Simulation summary

Formula; Symmetry; measured; Method; Volume [Å3/atom]
orthorhombic AsO8Tl2V; No. 38; -; r2SCAN+rVV10; 14.0
tetragonal Ba4Na3O2; No. 136; -; r²SCAN; 42.1
monoclinic As2Cu3La; No. 12; -; r²SCAN; 17.5
OsO2; P42/mnm; volume = 10.75 Å³/atom (diffraction); r²SCAN; 10.6
orthorhombic CoIrMg; No. 63; -; GGA-PBEsol; 14.1
cubic Ag2O7Rh2; No. 227; -; SCAN; 11.3
RbFeAs2O7; P21/c; -; r2SCAN+U; 15.1
monoclinic BeMg2Te4Zn; No. 8; -; r2SCAN+rVV10; 29.2
trigonal Cu18EuGa7HfIn9O36; No. 156; -; r²SCAN; 12.8
monoclinic sodium hexatitanate (Na2Ti6O13); No. 12; volume = 12.20 Å³/atom (diffraction); HSE; 12.1
Mg3Ir8Ge4; Pm-3m; -; r²SCAN; 14.3
Sc6Ge7Br; Pmmn; -; r2SCAN+rVV10; 19.9
tetragonal AuCTi2; No. 129; -; r²SCAN; 13.8
hexagonal GaInTe2; No. 187; -; optB86b-vdW; 33.2
PdSnTe4; P2/m; -; r2SCAN+rVV10; 27.4
tetragonal cadmium germanium nitride (CdGeN2); No. 122; -; r2SCAN+rVV10; 12.9